Computed values

According to MS1, a sheet of MnS2 (P63mc) (1 layer) has a total magnetic moment per atom of 1.00 μB/atom.
At the r²SCAN level, a neutral Ir-on-Zn antisite in ZnIrF6 (R-3) (32-atom cell, from the pure elements) shows a formation energy E$_f$ of 3.94 eV.
According to GGA-PBEsol, the Pt$_5$Al(101) surface (P4/mmm) (10.8 Å film) has a work function of 5.32 eV.
According to HSE, a Ru dopant on an Al site in wurtzite AlN (1 in 36) (remark: doubtful) has a calculated largest spacing between adjacent energy levels near the Fermi level of 1.416 eV. Measurements on undoped AlN (2H, P63mc) find a band gap of 6.2 eV (300 K).
At the r²SCAN level, HfMoSi$_4$ (P4/mmm) shows a formation energy from the elements of -0.37 eV per atom.
At the r²SCAN level, a neutral Au-on-Cu antisite in Au6Cu2Ga (C2/m) (36-atom cell, from the pure elements) shows a formation energy E$_f$ of 0.23 eV.
According to BEEF-vdW, Y$_4$CTe$_2$ (C2/m) (remark: doubtful: it includes the strain energy of another functional's geometry) has a formation energy from the elements of -0.91 eV per atom.
According to r2SCAN+rVV10, the HfNi$_2$As$_2$(11$\bar{2}$0) surface (P$\bar{3}$m1) (5.9 Å film) has a work function of 4.66 eV.
At the r²SCAN level, a neutral native F interstitial in AcGaF$_6$ (R$\bar{3}$m) (24-atom cell) shows a net spin magnetization integrated over the cell of 1 μ_B and a maximum spin magnetic moment on a single atom of 0.448 μ_B.
At the r²SCAN level, Au$_4$Ag$_3$Sn$_2$ (C2/m) shows a bulk elastic modulus of 101 GPa.
At the HSE level, a two-dimensional structure of Ge$_2$SbSe$_3$ (P2$_1$/m) (2 layers) shows a calculated band gap of 0.00 eV.
At the GGA-PBEsol level, a neutral Eu-site vacancy in EuAgP (P6$_3$/mmc) (24-atom cell) shows an avg. 1NN radial relaxation around the defect (+ outward, − inward) of -0.009 angstrom and a maximum host-atom displacement of 0.132 angstrom.
At the HISS level, ScNiZn$_3$ (Pm$\bar{3}$m) shows an electronic DOS in a window of about ±0.4 eV centered on the Fermi energy of 0.402 states/eV per atom.
At the GGA-PBEsol level, a neutral S vacancy (site 2 of 3) in Sc8P3S4 (C2/m) (30-atom cell, from the pure elements) shows a formation energy E$_f$ of 5.00 eV.
According to GGA-PBEsol, the YGa$_6$(101) surface (P4/nbm) (4.6 Å film) (remark: doubtful) has an electronic DOS in a window of about ±0.2 eV centered on the Fermi energy of 0.608 states/eV per atom.
At the r2SCAN+D3(BJ) level, a two-dimensional structure of Pd$_2$S$_3$ (Pmmn) (1 layer) shows an ionization potential of 5.15 eV.
At the HISS level, a two-dimensional structure of Sn$_3$Se$_3$S (P2$_1$/m) (1 layer) shows an ionization potential of 5.34 eV.
At the r²SCAN level, a neutral Cu vacancy (14-fold site) in YCu6Ge2 (P4/mmm) (36-atom cell) shows an electronic DOS in a window of about ±0.4 eV centered on the Fermi energy of 0.322 states/eV per atom.
According to GGA-PBEsol, the Y$_4$CSn$_2$(100) surface (I4/mmm) (11.8 Å film) has a surface formation energy of 1.22 J/m2.
According to SOGGA, InAu$_2$SnBi (C2/m) has a formation energy from the elements of -0.12 eV per atom.
At the r²SCAN level, Ba$_3$MgLa$_3$Se$_8$ (R$\bar{3}$m) shows an electronic DOS in a window of about ±0.4 eV centered on the Fermi energy of 0.254 states/eV per atom.
According to HSE, the (10-10) surface of HgBi2 (P-3m1) (11.7 Å film) has a calculated band gap of 0.00 eV.
According to r²SCAN, a (110) film of ThIrBi (about 7 Å thick, with La for the outermost Th) has a calculated band gap of 0.00 eV.
At the PET-MAD-S 1.6 (machine-learned potential) level, Ga$_2$Al$_6$As$_6$BiSb (Cm) shows a VRH shear modulus G of 34.81 GPa, a Hill-averaged Young's modulus of 87.84 GPa, a Γ-point frequency of the computational cell's topmost phonon branch of 370.9 cm^-1, a ν$_{VRH}$ of 0.262, a polycrystalline longitudinal sound velocity of 4.877 km s⁻¹ and a polycrystalline shear wave velocity of 2.771 km s⁻¹.
At the GGA-PBEsol level, the (001) surface of Bi2Te2Se (P21/m) (11.9 Å film) shows an EA of 4.02 eV.
According to r2SCAN+rVV10, alpha-NiMoO$_4$ has a maximum spin magnetic moment on a single atom of 1.659 μ_B. In the lab, it shows an ordered moment of 1.45 μB (for Ni, 1.5 K, neutron powder diffraction).
At the optB88-vdW level, the BaCaZnP$_2$(100) surface (Cmc2$_1$) (6.3 Å film) shows an EA of 3.12 eV.
At the r2SCAN+D3(BJ) level, K$_4$Ba$_4$Hg$_4$Bi$_3$Sb (P$\bar{4}$3m) (remark: doubtful: it includes the strain energy of another functional's geometry) shows a formation energy from the elements of -0.78 eV per atom.
At the GGA-PBEsol level, the (11-20) surface of Co2NiCu (P3m1) (4.9 Å film) shows an electronic DOS in a window of about ±0.2 eV centered on the Fermi energy of 1.046 states/eV per atom, a spin polarization near the Fermi level of -70.71 % and a maximum spin magnetic moment on a single atom of 1.924 μ_B.
According to r²SCAN, a neutral Mg-site vacancy in MgAl$_2$Se$_4$ (I$\bar{4}$) (35-atom cell, from the pure elements) has a formation energy E$_f$ of 5.17 eV.
At the GGA-PBEsol level, a neutral Mo-site vacancy (next to 1 S, 2 Se and 3 Te) in a sheet of ordered MoS$_{0.5}$Se$_{0.5}$Te (36-atom cell) (remark: doubtful: the moment doesn't fit the electron count, so bands are partly filled on this k-mesh) shows a calculated largest spacing between adjacent energy levels near the Fermi level of 0.402 eV and a calculated electronic gap between occupied and empty levels of 0.000 eV.
According to HSE, LaNi$_2$Al$_3$ (P6/mmm) has an electronic DOS in a window of about ±0.4 eV centered on the Fermi energy of 0.486 states/eV per atom.